Computed values

r2SCAN+rVV10 gives SrRuGe3 in P63/mmc a volume of 19.2 Å³/atom.
r2SCAN meta-GGA gives FrAuI2Cl in I4/mmm a formation energy of -1.06 eV/atom.
PET-OMat-S (machine-learned potential) gives Ge replacing Si (8-fold site) in V3Ni4Si4 in Immm (sublattice concentration 1/12) a substitution energy of 0.68 eV.
r2SCAN+SOC gives a neutral Ru vacancy (14-fold site) in Ru3PtGa4 in R-3m (supercell of 32 atoms) a density of states within about 0.4 eV of the Fermi level of 0.366 states/eV per atom.
r2SCAN+SOC gives CaZn2Bi2(11-20) in P-3m1 (9.1 Å thin film) (remark: doubtful: it includes the strain energy of another functional's geometry) a surface energy of 0.40 J/m2.
r2SCAN+SOC predicts that WSn3S4Se4 in R3m has a density of states within about 0.4 eV of the Fermi level of 0.400 states/eV per atom.
SOGGA gives a neutral As vacancy (next to 4 Nb and 2 Ta) in TaNb7As3P5 in C2 (32-atom cell) a theoretical gap between filled and empty levels of 0.000 eV.
r2SCAN meta-GGA predicts that KInAu2I4 in I222 has a theoretical band gap of 2.59 eV.
mTASK predicts that LaY14Zr in P4/mmm has a density of states within about 0.4 eV of the Fermi level of 1.400 states/eV per atom.
r2SCAN meta-GGA predicts that a neutral Y vacancy (next to 4 Cu and 8 Si) in YCuSi in Pmmm (supercell of 24 atoms) has a density of states within about 0.4 eV of the Fermi level of 0.477 states/eV per atom.
r2SCAN meta-GGA predicts that N replacing O in aluminum orthoniobate in F-43m (sublattice concentration 1/16) has a net spin moment of the cell of 1 μB.
HSE06 hybrid DFT gives HgTl(110) in Pm-3m (8.0 Å thin film) a density of states within about 0.2 eV of the Fermi level of 0.468 states/eV per atom.
As measured, undoped BaMoO4 (I41/a) has a band gap of 4.43 eV (Urbach fit of absorption edge). DD-RSH-CAM predicts that Sr substituting for Ba in scheelite-type BaMoO4 in I41/a (25% Sr) has a theoretical widest gap near the Fermi level of 7.542 eV and a theoretical gap between filled and empty levels of 7.542 eV.
HSE06 hybrid DFT predicts that Mg substituting for Zn in Au3Ag2Zn2 in C2/m (1 in 8) has a density of states within about 0.4 eV of the Fermi level of 0.215 states/eV per atom.
r2SCAN meta-GGA predicts that a neutral Al vacancy (next to 8 Cu) in RuNiCu8Al2 in P3m1 (36-atom cell) has a mean outward shift of the defect site's first shell of neighbours of -0.212 Å and a largest shift of a host atom of 0.319 Å.
r2SCAN meta-GGA gives P replacing S in Sc4NS in C2/m (sublattice concentration 1/6) a lattice constant a of 10.98 Å, a lattice constant b of 3.388 Å, a lattice constant c of 6.062 Å, a mean distance from the doped site to its 6 nearest neighbours of 2.517 Å and a change in volume per atom of 0.520 %.
DFT (PBEsol) gives a neutral Se vacancy (next to 3 Cd and 1 Mg) in MgCdSSe in Pm (32-atom cell, from the pure elements) a formation energy of 2.76 eV.
vdW-DF2 predicts that a neutral Br vacancy in HgBr2 in P-3m1 (27-atom cell, Br-rich) (remark: doubtful: it includes the strain energy of another functional's geometry) has a formation energy of 1.92 eV.
r2SCAN meta-GGA predicts that CaZrIr2(110) in P4/mmm (11.4 Å thin film) has a surface energy of 1.73 J/m2.
HSE06 hybrid DFT gives PbClBr(110) in Pnma (7.8 Å thin film) an electron affinity of 3.13 eV.
r2SCAN meta-GGA gives Zr2V3Ir in R-3m (remark: doubtful: the average over energy may be far from the value at the Fermi level itself, and can even change the other way) a density of states within about 0.4 eV of the Fermi level of 0.766 states/eV per atom.
SOGGA gives Na replacing Sr in Sr2OsH6 in Fm-3m (sublattice concentration 1/8) a net spin moment of the cell of 1 μB and a largest spin moment on one atom of 0.232 μB.
r2SCAN+D3(BJ)+SOC predicts that ZnSb2 in P21/c (remark: doubtful: it includes the strain energy of another functional's geometry) has a formation energy of -0.04 eV/atom.
HSE06 hybrid DFT gives the (101) surface of Li6S2Se in I4/mmm (7.9 Å film) an ionization potential of 5.69 eV.
DFT (PBEsol) gives a neutral Sc vacancy (12-fold site) in Mg3Sc4Rh in P4/mmm (supercell of 32 atoms) a density of states within about 0.4 eV of the Fermi level of 0.968 states/eV per atom, a spin polarisation near the Fermi level of 1.24 % and a largest spin moment on one atom of 0.114 μB.
HSE06 hybrid DFT predicts that TiW7 in Im-3m has a density of states within about 0.4 eV of the Fermi level of 0.362 states/eV per atom.
PET-OMat-S (machine-learned potential) gives a neutral Ga vacancy (site 2 of 2) in LiAgGa2Se4 in I-4 (vs. pure elements, 32 atoms/cell) a formation energy of 3.93 eV.
r2SCAN meta-GGA gives Mn3Ga2Al in Cmmm a volume of 13.5 Å³/atom.
HISS gives the (100) surface of CdGaNO in Pca21 (11.6 Å film) a theoretical smallest direct gap of 2.480 eV.
HSE06 hybrid DFT gives the (101) surface of TlAlPo2 in I4/mcm (10.7 Å film) a theoretical band gap of 1.53 eV.
DFT (PBEsol) predicts that Sb replacing Sn in TlSnGaF6 in P3 (sublattice concentration 1/6) has a substitution energy of 3.00 eV.
DFT (PBEsol) gives As replacing S in Cu2ZnSiS2Te2 in C2 (sublattice concentration 1/8) (remark: doubtful) a substitution energy of 1.25 eV.